Calculated properties

## defect stannite HgIn2Te4
revTPSS results
lattice parameter a: 6.235 Å
unit cell dimension c: 12.727 Å
experiment: a = 6.186, c = 12.37 Å (defect stannite)

## BaZnF4 [Cmc21]
LAK results
lattice parameter a: 4.239 Å
unit cell dimension b: 14.497 Å
unit cell dimension c: 5.872 Å
experiment: a = 4.204, b = 14.573, c = 5.848 Å (290 K, diffraction, on the paper's own axes)

## I1 Sb1 Se1 [Pnma]
r2SCAN0 results
lattice parameter a: 9.057 Å
unit cell dimension b: 4.154 Å
unit cell dimension c: 10.705 Å
experiment: a = 8.698, b = 4.127, c = 10.412 Å (structure determination, on the paper's own axes)

## orthorhombic ZnSb [Pbca]
PBE results
lattice parameter a: 6.284 Å
unit cell dimension b: 7.815 Å
unit cell dimension c: 8.214 Å
experiment: a = 6.218, b = 7.741, c = 8.115 Å (diffraction, on the paper's own axes)